hafnium vanadium silicide (HfVSi4) (space group Amm2), at a pressure of 5 GPa / r2SCAN / average DOS within approximately ±0.2 eV of the Fermi level 0.528 states/eV per atom
15R-SiC / PBE+D4 / mean atomic volume 10.3 A^3/atom [measured: SiC (P3m1): volume = 10.35 Å³/atom (diffraction)]
PtSiCSn (space group P3m1) / r2SCAN / average DOS within approximately ±0.2 eV of the Fermi level 0.314 states/eV per atom
corundum-type Mg4Ta2O9 (space group P-3c1) / LDA (remark: doubtful: it includes the strain energy of another functional's geometry) / formation enthalpy -3.18 eV atom⁻¹